Crystal; Space group; System; Method; Result; experiment
AlBaFeSe4; P1; -; r2SCAN+rVV10; volume 28 Å³/atom; -
As2Pd2Sr; I4/mmm; -; r²SCAN; "density 7.52 g/cm³; cohesive energy 3.99 eV/atom; states at Fermi level 0.368 per eV per atom"; -
BaO6Si2Sr; P21; -; r²SCAN; bulk modulus 62 GPa; -
Cr2Ta4O13; C2/m; -; GGA-PBE; formation energy -2.6 eV/atom; -
NbN; P-6m2; -; r²SCAN; formation energy -1.2 eV/atom; NbN (phase not stated): formation enthalpy = -56.2 kcal/mol (298 K)
CeCr4O12Pt3; Im-3; -; r2SCAN+U; "shear modulus 103 GPa; Young's modulus 268 GPa"; -
KBaMoF6; Cmcm; -; GGA-PBE; "density 3.89 g/cm³; energy above competing phases 125 meV/atom; cohesive energy 4.65 eV/atom"; -
Cd2HfTiO6; R3; -; GGA-PBE; formation energy -2.4 eV/atom; -
inverse spinel CuFe2O4; Imma; -; r2SCAN+U; magnetisation 0.00 T; CuFe2O4 (tetragonal spinel, I41/amd): saturation magnetisation = 0.17 T
B2CoTa; Pnma; spin-unpolarized; r²SCAN; volume 9 Å³/atom; -
Zr3Ni3Sb4; I-43d; -; r²SCAN; volume 19 Å³/atom; volume = 18.60 Å³/atom (295 K, diffraction)
Ga2Mg4SiY2; Pmc21; -; r²SCAN; magnetic moment 0.0 μB/atom; -